Simulation summary

[r2SCAN+rVV10] Y6B7F6 in Amm2, no spin: formation energy = -2.2 eV atom⁻¹
[r2SCAN+rVV10] ordered RbBr0.5Cl0.5 in P2_1/m: formation energy = -2.1 eV atom⁻¹
[r²SCAN] CrV4CN4 in Amm2: formation energy = -1.0 eV atom⁻¹
[r2SCAN+rVV10] tetragonal thallium monosulfide in I4/mcm: formation energy = -0.3 eV atom⁻¹ [lab value: formation enthalpy = -0.2732 eV/atom (298 K)]
[r²SCAN] ordered Cs0.5K0.5Au in Fm-3m: formation energy = -0.3 eV atom⁻¹
[r2SCAN+rVV10] Nb2CSe2 in R-3m: formation energy = -0.9 eV atom⁻¹
[r2SCAN+rVV10] tungsten trioxide (WO3) in I4mm: formation energy = -2.2 eV atom⁻¹ [lab value: WO3 (yellow, P21/c): formation enthalpy = -840 kJ/mol (298 K)]
[r²SCAN] NaVMoO6 in P1: formation energy = -2.3 eV atom⁻¹
[r2SCAN+rVV10] BaHf(BO3)2 in R-3: formation energy = -3.2 eV atom⁻¹
[GGA-PBEsol] LiVP in P4/nmm: formation energy = -0.7 eV atom⁻¹
[GGA-PBEsol] La2Mg in I4/mmm: formation energy = 0.0 eV atom⁻¹
[HSE06+D3] double perovskite Ba2ScNbO6: formation energy = -3.4 eV atom⁻¹
[r²SCAN] NaCuGe4Te5 in I-4: formation energy = -0.1 eV atom⁻¹
[r²SCAN] LaSbO3 in I4mm: formation energy = -2.4 eV atom⁻¹
[r2SCAN+rVV10] Cs2TiO2F2 in Fmm2: formation energy = -3.1 eV atom⁻¹
[r²SCAN] lanthanum phosphate (LaPO4) in P6_422: formation energy = -3.3 eV atom⁻¹ [lab value: LaPO4 (P21/c): formation enthalpy = -1994 kJ/mol, or -3.445 eV/atom (powder, 298 K, oxide melt solution calorimetry)]
[rev-vdW-DF2] ZnCl2 in I4/mcm: formation energy = -1.2 eV atom⁻¹ [lab value: ZnCl2 (phase not stated): formation enthalpy = -416 kJ/mol (298 K)]
[r²SCAN] LiCaAlN2 in P3m1: formation energy = -1.1 eV atom⁻¹
[GGA-PBE] PdIn2Sn2 in P4bm: formation energy = -0.2 eV atom⁻¹
[r²SCAN] TmPt4Al in I4/mmm: formation energy = -1.2 eV atom⁻¹
[r2SCAN+rVV10] Cs3BN2 in C2/c: formation energy = -0.6 eV atom⁻¹
[r²SCAN] Y3Co in Pnma: formation energy = 0.0 eV atom⁻¹
[r²SCAN] MgNi2As2 in I4/mmm: formation energy = -0.3 eV atom⁻¹
[r²SCAN] YNi4B4 in P42/n: formation energy = -0.4 eV atom⁻¹